Calculated properties

1. Cd2Mn2SeTe3 (Cm), +1.5% biaxial strain in the (001) plane: DFT-LDA largest on-site spin moment 4.730 μB
2. LiCo3Pt4O12 (Im-3): PBE+U largest on-site spin moment 2.430 μB
3. ordered Zr0.125Ti0.875Co (I4/mmm): GGA-PBE largest on-site spin moment 0.930 μB
4. Bi2TiFeO6 (Amm2): GGA-PBE largest on-site spin moment 3.396 μB
5. In2CoF4 (I4/mmm): r²SCAN largest on-site spin moment 2.601 μB, D(E) averaged from about 0.2 eV below to about 0.2 eV above EF 0.690 states/eV per atom, DOS spin polarization near EF -100 %
6. Fe3Ni2 (I4/mmm): GGA-PBEsol largest on-site spin moment 2.712 μB; vs experiment: Fe0.6Ni0.4 (alloy, Fm-3m): ordered moment 2.44 μB (polycrystal, for Fe, 298 K, disordered, neutron scattering)
7. HfVO4 (P21), spins ferromagnetic: HSE largest on-site spin moment 1.023 μB
8. MnO2 (P42nm), +1% uniaxial strain along [110], other dimensions held: PBE0 largest on-site spin moment 2.546 μB; vs experiment: unstrained MnO2 (rutile, P42/mnm): ordered moment 2.34 μB (for Mn, neutron scattering)
9. Gd5Fe2B6 (R-3m): PBE+U largest on-site spin moment 7.030 μB
10. FeTaO4 (Cmm2): GGA-PBEsol (remark: not the ground state) largest on-site spin moment 3.959 μB, ΔE (vs. P21/c phase) -12.07 meV atom⁻¹; vs experiment: FeTaO4 (P42/mnm): ordered moment 2.96 μB (for Fe, 77 K)
11. BaCoMnF7 (C2): PBE+U largest on-site spin moment 3.840 μB
12. CuFeS2O8 (C2/m): GGA-PBEsol largest on-site spin moment 3.849 μB
13. InCrBr3 (P21/c): rev-vdW-DF2 largest on-site spin moment 3.643 μB
14. rutile-type manganese(II) fluoride, biaxially strained by +2.4% in the (001) plane: SCAN (remark: not the ground state) largest on-site spin moment 4.537 μB; vs experiment: unstrained MnF2 (rutile, P42/mnm): ordered moment 5 μB (for Mn)
15. Ca2MnSi2O7 (P-421m): PBE+U largest on-site spin moment 4.590 μB
16. NaLi2VO3 (P42/mnm): PBE+U largest on-site spin moment 1.780 μB
17. Li4SbVO6 (C2/c): PBE+U largest on-site spin moment 1.880 μB
18. Mg8Ni4C (Fd-3m): GGA-PBE largest on-site spin moment 0.000 μB
19. hexagonal Gd2O3 (P-3m1), -0.5% biaxial strain in the (0001) plane: LDA (VWN) largest on-site spin moment 6.874 μB
20. Ni3SO6 (R3): HSEsol (remark: not the ground state) largest on-site spin moment 1.692 μB
21. Ba2TiRuO6 (Pmm2): HSE largest on-site spin moment 1.380 μB
22. spinel magnesium thiochromite, in the CdCr2S4 lattice: HSE largest on-site spin moment 3.091 μB
23. Ba3Mo2MnO9 (P63/mmc): r²SCAN largest on-site spin moment 4.480 μB
24. Li4TiCr3O8 (C2/m): r²SCAN largest on-site spin moment 2.850 μB
25. Sr7MnIr2O12 (R32): PBE+U largest on-site spin moment 4.530 μB
26. KCo2SnF9 (C2/c): PBE+U largest on-site spin moment 3.230 μB
27. Ca4Ni6WO16 (Fmm2): r²SCAN largest on-site spin moment 1.840 μB
28. Y3Ni6Al2 (Im-3m): GGA-PBE largest on-site spin moment 0.000 μB
29. Sr3MnP3 (Cmce): GGA-PBE largest on-site spin moment 2.880 μB
30. BaSrMn2O5 (Pmc21), alternating spin-up and spin-down (010) planes: GGA-PBE largest on-site spin moment 3.327 μB, E − EFM (FM-initialized reference) -8.42 meV per Mn atom
31. Li2FeTe2 (P-4m2), alternating spin-up and spin-down (110) planes: r²SCAN largest on-site spin moment 3.318 μB
32. MnFCl (F-43m): GGA-PBEsol (remark: not the ground state) largest on-site spin moment 4.582 μB